Calculated properties

PdRu2Co in P4/mmm by WC → electronic density of states near the Fermi level (within about 0.2 eV) 1.356 states/eV per atom, avg. Fermi velocity vF 3.363 10⁵ m/s, spin polarization P close to the Fermi level -1.60 %, maximum site-projected spin moment 0.874 Bohr magnetons, magnetocrystalline anisotropy energy E_MCA (positive favors an easy axis) -0.018 meV atom⁻¹, K_MCA (> 0 for an easy axis) -0.222 MJ/m³
TaLa6O12 in R-3 by SevenNet-l3i5 (machine-learned potential) → softest optical mode frequency at q = 0 (negative if unstable) 79.64 cm^-1
Au3SrBaGe4As in Pmm2 by GGA-PBEsol (remark: without LO-TO splitting) → maximum zone-center phonon frequency (no LO-TO splitting) 194 cm^-1
SnSe2 in P21/c by SevenNet-0+D3(BJ) (machine-learned potential) (remark: doubtful: it relaxed to a cell whose proportions differ from the given one's by over 8%) → atomic volume 29 Å^3/atom [measured: SnSe2 (P-3m1): volume 25.73 Å³/atom (diffraction)]
V4Co5Sb5 in I-4, +1% biaxial strain in the (100) plane by GGA-PBEsol (remark: doubtful) → CBM effective mass 1.07 mₑ
NaBa2Fe2N3 in C2/c by GGA-PBEsol → maximum site-projected spin moment 1.803 Bohr magnetons
YLaLi2S4 in I-4m2 by r2SCAN-L → formation energy from the elements -2.0 eV per atom
Lu4AuCu2Ga in R-3m by vdW-DF → calculated bandgap 0.0 eV
Ti3NiRh2 in P4/mmm by r²SCAN → calculated bandgap 0.0 eV
MgZn5Se6 in R3, on the lattice of MgCd5Se6 by HSE → calculated Eg (direct) 1.765 eV
Ca4H6BrCl in C2/m, -1.5% uniaxial strain along [010] by GGA-PBEsol → atomic volume 14 Å^3/atom
Ni4Re in I4/m by LDA → electronic density of states near the Fermi level (within about 0.2 eV) 0.670 states/eV per atom
SnKCsF6 in P312 by TASK → calculated Eg (direct) 8.351 eV
C4H5N3O5 in P-1, +1.5% biaxial strain in the (001) plane, other dimensions held by DSH → calculated bandgap 5.7 eV
Sn2NiLa in Cmcm, +1.6% biaxial strain in the (001) plane by GGA-PBEsol → atomic volume 23 Å^3/atom
SnAg2Ca3 in P4/mmm by r²SCAN → formation energy from the elements -0.4 eV per atom
NiCo2Fe in I-4m2 by rMS-RPBEl → total magnetic moment per atom 1.7 μ_B/atom
Pt3OsY2Si4 in P-4m2, +1.2% biaxial strain in the (001) plane by r²SCAN → atomic volume 17 Å^3/atom
HfW2S2Se2Te2 in P3m1 by HSE06+D3(BJ) → electronic density of states near the Fermi level (within about 0.2 eV) 0.270 states/eV per atom
Ag8Bi2Sb in C2/m by r²SCAN → electronic density of states near the Fermi level (within about 0.4 eV) 0.274 states/eV per atom
PdNiSi in P4/nmm by HSE → calculated bandgap 0.0 eV
Mn5B2 in C2/c, +2% uniaxial strain along [010] by r²SCAN → total magnetic moment per atom 2.2 μ_B/atom
AgBC4PN3 in R3m, +2.4% uniaxial strain along [11-20] by HSE → calculated bandgap 5.1 eV
RuK2I6 in Fm-3m by GGA-PBEsol → calculated bandgap 0.0 eV
carbon dioxide in P4_2/mnm by rVV10 (remark: doubtful: two programs disagree under rVV10) → atomic volume 14 Å^3/atom [measured: CO2 (Pa-3): volume 14.82 Å³/atom (150 K, diffraction)]
CaLi2Ge in Fm-3m by r²SCAN → cell parameter a 6.589 Å, calculated density 2.939 g/cc, mean nearest-neighbour distance 2.853 Å
Pb2Sn2SeTe3 in Cmmm by r²SCAN → longest Sn–X distance (X = first-shell neighbor) 3.252 Å
SbAs3Te6 in P2_1/m by r²SCAN → orientationally averaged effective hole mass (harmonic average) 0.339 mₑ
GaFe4Ti3 in P4/mmm by SevenNet-l3i5 (machine-learned potential) → formation energy from the elements -0.5 eV per atom
Pt4ScLa3 in P4/mmm, on the lattice of Ca3ScPt4 by GGA-PBEsol → shear modulus (VRH average) 27.80 GPa, VRH-averaged elastic modulus E 78.92 GPa, elastic stiffness constant C11 176.0 GPa, elastic stiffness constant C12 143.9 GPa, elastic stiffness constant C13 159.5 GPa, elastic stiffness constant C33 228.7 GPa
Ga2Ni4YLa in P-6m2, +3.6% biaxial strain in the (0001) plane by LDA → electronic density of states near the Fermi level (within about 0.2 eV) 0.588 states/eV per atom, strain energy 28.59 meV atom⁻¹, average in-plane stress (tensile positive) 7.709 GPa
GaFe2La in P6_3/mmc by r²SCAN → formation energy from the elements -0.1 eV per atom